Compound  Space group  Case  Method  Result  lab value
PtSnS4  No. 28  -  DFT-HSE06  relative energy E_rel (reference: Imma ordering) -10.69 meV/atom  -
C2H6Cd  No. 14  at 2 GPa  PET-OMat-S+D3(BJ) (machine-learned potential)  atomic volume 8.8 A^3/atom  C2H6Cd (P21/c) at ambient pressure: volume = 11.16 Å³/atom (150 K, diffraction)
Ni2PdTa  No. 123  on the lattice of TaFeNi2  DFT-PBEsol  theoretical band gap 0.00 eV  -
PbB2SnO6  No. 148  -  DFT-r2SCAN  density ρ 6.065 g/cm^3; average nearest-neighbor distance ⟨dNN⟩ 1.566 Å; lattice constant a 4.989 Å  -
Zn6S3Se2Te  No. 160  -  MACE-MPA-0 (machine-learned potential)  ΔEf -0.69 eV atom⁻¹  -
Al2Ru2Co  No. 44  -  PET-OMat-S (machine-learned potential)  ΔEf -0.21 eV atom⁻¹  -
HfTi3WC5  R3m  -  DFT-PBEsol  atomic volume 10.4 A^3/atom  -
KCsTeSe  No. 156  on the lattice of CsRbTeSe  DFT-HSE06  theoretical band gap 1.57 eV  -